AuAlO2 (Pna2_1) by DFT-PBEsol → transverse elastic wave velocity in the polycrystal 1.855 km s⁻¹, Θ_D (elastic) 260.3 K
Al6P5As (P3m1), at 1.5 GPa by DFT-PBEsol → V/N 20.6 Å^3/atom
AlGaPSb (Cc) by DFT-r2SCAN (remark: doubtful) → CBM effective mass 0.42 m_0
SrCaMgPAs (Cmc21), at 1.5 GPa by MACE-MPA-0 (machine-learned potential) → softest optical mode frequency at q = 0 (negative if unstable) 76.17 cm^-1
orthorhombic NiSi (Pnma), +1.5% biaxial strain in the (001) plane by DFT-HSE06 → V/N 12.0 Å^3/atom [expt.: unstrained NiSi (Pnma): volume = 12.10 Å³/atom (diffraction)]
NiAg3 (P4/mmm) by DFT-PBEsol → V/N 15.0 Å^3/atom
PbZn3Se2Te2 (Pm) by DFT-r2SCAN (remark: without LO-TO splitting) → highest optical phonon frequency at Γ 222 cm^-1
Ba2Ga3Si (Amm2) by vdW-DF2 → V/N 30.8 Å^3/atom
LiLuTe2 (R-3m) by DFT-HSE06 → computed E_g (direct) 3.179 eV, directional harmonic mean hole mass ⟨1/m_h*⟩⁻¹ 0.321 m_0
RbMgAuSe2 (P2/c) by DFT-r2SCAN → softest optical mode frequency at q = 0 (negative if unstable) 29.71 cm^-1, average high-frequency dielectric constant 4.661, directionally averaged long-wavelength refractive index 2.159
SrCaHgF6 (Imm2) by DFT (LDA) (remark: doubtful: it includes the strain energy of another functional's geometry) → E_f -3.30 eV/atom
Sc2CoIn (P4/mmm), -1.5% biaxial strain in the (100) plane, other dimensions held by DFT-PBEsol → net magnetization 0.15 μ_B/atom
RbTaSe2 (P-6m2) by DFT-PBEsol (remark: without LO-TO splitting) → highest optical phonon frequency at Γ 263 cm^-1
CaSn2S3 (I4/mmm) by MN15-L (remark: doubtful: the gap is so narrow that the bands may be inverted) → CBM effective mass 0.18 m_0
TiCuZn (P4mm), on the lattice of TiRhZn by SOGGA → density of states within about 0.2 eV of the Fermi energy 0.844 states/eV per atom, spin polarization around the Fermi energy 3.42 %, largest local magnetic moment (spin contribution) 0.448 μ_B
TmBi2O4Br (P4/mmm), +1.5% biaxial strain in the (001) plane by DFT-PBEsol → strain along the (001) plane normal -1.219 %